DFT results

Compound & Space group & Case & Theory & Remark & Result & experiment \\
\hline
La3Sn5 & Cmcm & - & DFT-r2SCAN & - & density ρ 7.14 g/cm^3; signed distance to the hull of all other phases (positive above) 7 meV per atom; atomisation energy per atom 4.31 eV/atom; DOS at the Fermi level 0.70 per eV per atom & - \\
MgCrVO4 & P4122 & element: Li & r2SCAN+U & - & maximum strain on full Li insertion 0.9 %; V_avg for Li intercalation 1.33 V; theoretical specific capacity for lithium insertion 135 mAh/g & - \\
TmIn3 & Pm-3m & - & DFT-r2SCAN & 4f moments left out & net spin moment 0.00 μB per atom & - \\
LuIrGe & Pnma & wavelength: 633, thickness: 10 & r2SCAN, for the best-conducting or the mean polarisation & - & lowest plasmon resonance energy (max-conductivity or avg. polarization) 19.04 eV & - \\
LiAlVO3 & C2 & - & DFT-r2SCAN & - & volume 8.5 A^3/atom & - \\
Rb3Fe2F7 & I4/mmm & - & r2SCAN+U & - & volume 16.2 A^3/atom & - \\
SrAgF4 & I4/mcm & - & DFT-r2SCAN & - & mass loss as F2 in the first decomposition step 4.7 % & - \\
Ba3Ir(CN)3 & P63/m & - & DFT-HSE06 & - & calculated min. direct gap 1.72 eV & - \\
UOTe & P4/nmm & - & r2SCAN+rVV10 & - & net spin moment 0.68 μB per atom & - \\
NaTl2ScBr6 & Fm-3m & - & DFT-HSE06 & - & calculated energy gap 4.33 eV & - \\
VP2S6 & Fdd2 & - & r2SCAN+rVV10 & - & spin polarisation of the current along its most favourable direction 0.0 %; maximum altermagnetic spin splitting 0.00 eV; mean altermagnetic spin-splitting energy ⟨ΔE⟩ 0.000 eV; energy gain of the most stable altermagnetic configuration over the lowest non-altermagnetic one -16.8 meV per magnetic atom & - \\
Fe5RhN4 & P-4m2 & - & DFT-r2SCAN & - & net spin moment 0.37 μB per atom & - \\
Sm2CuFeO6 & P21/c & - & DFT-HSE06 & - & density ρ 7.57 g/cm^3; signed distance to the hull of all other phases (positive above) 33 meV per atom & - \\
CrF3 & R-3c & - & DFT-HSE06 & - & volume 12.5 A^3/atom & - \\
CsFe2Se3 & Cmcm & - & DFT-r2SCAN & - & largest atomic magnetic moment 3.22 μB; saturation magnetisation μ_0M_s 0.00 T; magnetic energy difference ΔE = E_other − EFM (lowest-energy other order) -448 meV per magnetic atom & ordered moment 1.705 μB (single crystal, for Fe, 4 K, single-crystal neutron diffraction) \\
KNaThF6 & P-3 & - & r2SCAN+rVV10 & - & volume 14.6 A^3/atom & volume 15.10 Å³/atom (diffraction) \\
CoF3 & C2/c & - & PBE+U & - & net spin moment 0.00 μB per atom & - \\
PaHfRu2 & Fm-3m & - & DFT-r2SCAN & - & volume 18.5 A^3/atom & - \\
Cs2HfF6 & Fm-3m & - & DFT-r2SCAN & - & volume 21.8 A^3/atom & Cs2HfF6 (P-3m1): volume 19.65 Å³/atom (diffraction) \\
ordered Mg0.5Zn0.5TiO3 & R3 & - & DFT-r2SCAN & - & calculated energy gap 3.69 eV & - \\
Na2CaO2 & Cc & - & DFT-HSE06 & - & calculated energy gap 3.94 eV & - \\
CsTl4F5 & C2/m & - & r2SCAN+rVV10 & - & density ρ 7.85 g/cm^3; signed distance to the hull of all other phases (positive above) 28 meV per atom; atomisation energy per atom 3.51 eV/atom & - \\
Cr3Ga & R-3m & - & r2SCAN+rVV10 & - & volume 13.1 A^3/atom & Cr3Ga (Pm-3n): volume 12.58 Å³/atom (diffraction) \\
Ni3Si2O5(OH)4 & P31m & - & r2SCAN+U & the magnetic order is undecided & net spin moment 0.33 μB per atom & - \\